First-principles data

Hf5ZrN6 in P2/m (+2% biaxial strain in the (001) plane) was studied in DFT (PBEsol), where its average volume per atom equals 11.7 Å³ per atom. Within GFN1-xTB (tight binding), GaAlP2 in R3m (-1.5% biaxial strain in the (11-20) plane) is found to have an average volume per atom of 21.5 Å³ per atom. Within DFT (PBEsol), cubic Al1 Au1 Lu1 in No. 216 is found to have an average volume per atom of 22.2 Å³ per atom. Within MACE-MPA-0 (machine-learned potential), BiScO3 in R3m is found to have an average volume per atom of 15.3 Å³ per atom. Measurements on BiScO3 (C2) find a volume of 13.73 Å³/atom (diffraction). orthorhombic Hf1 N3 Nb1 W1 in No. 44 was studied in DFT (PBEsol), where its average volume per atom equals 10.7 Å³ per atom. Within DFT (PBE), L12 Ni3Pd in Pm-3m is found to have an average volume per atom of 12.1 Å³ per atom. orthorhombic Ge1 Si3 Sn2 in No. 44 was studied in DFT (PBEsol), where its average volume per atom equals 24.9 Å³ per atom. Within DFT (PBEsol), tetragonal Lu1 O6 Pb2 V1 in No. 123 is found to have an average volume per atom of 13.3 Å³ per atom. Within DFT (PBE), orthorhombic Al2 As1 Ga2 Sb3 in No. 42 is found to have an average volume per atom of 28.4 Å³ per atom. Within DFT (PBEsol), Ag2Cu3PdSn2 in Pm is found to have an average volume per atom of 15.6 Å³ per atom. Within PET-OMat-S (machine-learned potential), orthorhombic Mo1 Si4 Ti2 Zr1 in No. 25 is found to have an average volume per atom of 15.7 Å³ per atom. Within DFT (PBE), monoclinic Cl3 In4 N3 in No. 8 (biaxial ε_∥ = +0.5%, (001) plane) is found to have an average volume per atom of 22.4 Å³ per atom. Within MACE-MPA-0 (machine-learned potential), Cu4MgGa in P-6m2 (at 10 GPa) is found to have an average volume per atom of 12.5 Å³ per atom. Within PET-MAD-S 1.6 (machine-learned potential), ideal β-cristobalite germanium dioxide is found to have an average volume per atom of 20.6 Å³ per atom. As measured, GeO2 (P42/mnm) has a volume of 9.21 Å³/atom (diffraction). Al2SeS in P-6m2 was studied in DFT-LDA, where its average volume per atom equals 22.3 Å³ per atom. Within PBE+rVV10L, hexagonal Nb1 P2 Ta1 in No. 187 (pressurized to 8 GPa) is found to have an average volume per atom of 15.3 Å³ per atom. trigonal Al1 Cu2 Ga1 O4 in No. 164 (biaxial ε_∥ = +1.2%, (0001) plane) was studied in DFT (PBEsol), where its average volume per atom equals 10.6 Å³ per atom. Within PBE+D3(BJ), monoclinic Hf1 S4 Sn1 in No. 10 is found to have an average volume per atom of 22.2 Å³ per atom. Within DFT (PBE), Sc2GaN3 in C2/m is found to have an average volume per atom of 11.0 Å³ per atom. Within DFT-LDA, rock-salt potassium fluoride is found to have an average volume per atom of 17.1 Å³ per atom. Measurements on it find a volume of 19.11 Å³/atom (diffraction). monoclinic Al2 Ga1 In1 N4 in No. 6 (biaxial ε_∥ = +1.2%, (010) plane) was studied in DFT (PBEsol), where its average volume per atom equals 12.1 Å³ per atom. Within PW91, Ba2SrSn3O9 in P4/mmm is found to have an average volume per atom of 14.6 Å³ per atom. ScVZn2 in P4/mmm (spins alternating (001) planes) was studied in DFT (PBEsol), where its average volume per atom equals 15.6 Å³ per atom. orthorhombic Ni6 Pd1 in No. 71 (biaxial ε_∥ = -0.8%, (010) plane) was studied in PET-OMat-S (machine-learned potential), where its average volume per atom equals 11.4 Å³ per atom.